Formula  Symmetry  Functional  Result  measured
AgAuP3  C2/m  r2SCAN  ion-clamped dielectric constant 13.6; ε_ionic 2.72; index of refraction 3.69; Δn 0.444; reflectance R (hν < Eg) 0.329; electronic polarizability αe 18.8 Å³ per formula unit  -
orthorhombic Zn2AlO2N  Cmc21  r2SCAN  ion-clamped dielectric constant 4.13; ε_ionic 4.76; index of refraction 2.03; Δn 0.019; reflectance R (hν < Eg) 0.116; electronic polarizability αe 8.24 Å³ per formula unit  -
orthorhombic NiFeO(PO4)  Pnma  r2SCAN+U and HSE06  ion-clamped dielectric constant 3.84; ε_ionic 6.07; index of refraction 1.96; Δn 0.178; reflectance R (hν < Eg) 0.105; electronic polarizability αe 10.0 Å³ per formula unit  -
ZnGaAlF6  P312  HSE06  ion-clamped dielectric constant 2.29; index of refraction 1.51; Δn 0.003; reflectance R (hν < Eg) 0.042; electronic polarizability αe 9.24 Å³ per formula unit  -
monoclinic Mg2CrSbO6  P21/m  HSE06  ion-clamped dielectric constant 3.93; index of refraction 1.98; Δn 0.050; reflectance R (hν < Eg) 0.109; electronic polarizability αe 12.0 Å³ per formula unit  -
tetragonal Na2U2SiO8F2  I41/amd  r2SCAN  ion-clamped dielectric constant 2.98; ε_ionic 6.60; index of refraction 1.73; Δn 0.060; reflectance R (hν < Eg) 0.071; electronic polarizability αe 21.2 Å³ per formula unit  -
monoclinic LiPrO2  P21/c  r2SCAN  ion-clamped dielectric constant 4.13; ε_ionic 12.7; index of refraction 2.03; Δn 0.030; reflectance R (hν < Eg) 0.116; electronic polarizability αe 6.20 Å³ per formula unit  -
tetragonal FeTiTaO6  P42nm  r2SCAN+U and HSE06  ion-clamped dielectric constant 5.55; ε_ionic 51.4; index of refraction 2.36; Δn 0.142; reflectance R (hν < Eg) 0.163; electronic polarizability αe 14.1 Å³ per formula unit  -
monoclinic Cs3NpO4(OH)2·3H2O  C2/c  r2SCAN  ion-clamped dielectric constant 2.73; ε_ionic 4.61; index of refraction 1.65; Δn 0.073; reflectance R (hν < Eg) 0.060; electronic polarizability αe 25.3 Å³ per formula unit  -
ZnBeS2  P-4m2  r2SCAN  ion-clamped dielectric constant 5.21; ε_ionic 2.81; index of refraction 2.28; Δn 0.026; reflectance R (hν < Eg) 0.153; electronic polarizability αe 9.41 Å³ per formula unit  -
orthorhombic Na3NiH5  Cmcm  HSE06  ion-clamped dielectric constant 4.07; index of refraction 2.02; Δn 0.153; reflectance R (hν < Eg) 0.114; electronic polarizability αe 11.6 Å³ per formula unit  -
orthorhombic La4O4SeS2  Amm2  r2SCAN  ion-clamped dielectric constant 5.62; ε_ionic 11.8; index of refraction 2.37; Δn 0.468; reflectance R (hν < Eg) 0.165; electronic polarizability αe 32.7 Å³ per formula unit  -
tetragonal germanium(IV) oxide  -  HSE06  ion-clamped dielectric constant 3.85; index of refraction 1.96; Δn 0.084; reflectance R (hν < Eg) 0.106; electronic polarizability αe 3.25 Å³ per formula unit  electronic permittivity = 4.4 (along c), refractive index = 2.016 (crystalline, 6-coordinated Ge, at 589 nm, mean over crystal directions if anisotropic); GeO2 (hexagonal, P3121): size of the birefringence = 0.04
monoclinic Pb2As3O6Br  P21/m  r2SCAN  ion-clamped dielectric constant 4.16; ε_ionic 21.4; index of refraction 2.04; Δn 0.110; reflectance R (hν < Eg) 0.117; electronic polarizability αe 28.2 Å³ per formula unit  -
GaCrF6  R-3  HSE06  ion-clamped dielectric constant 2.35; index of refraction 1.53; Δn 0.014; reflectance R (hν < Eg) 0.044; electronic polarizability αe 6.87 Å³ per formula unit  -
cubic MgZrIrIn  F-43m  r2SCAN  ion-clamped dielectric constant 18.6; ε_ionic 16.9; index of refraction 4.31; Δn 0.000; reflectance R (hν < Eg) 0.389; electronic polarizability αe 14.6 Å³ per formula unit  -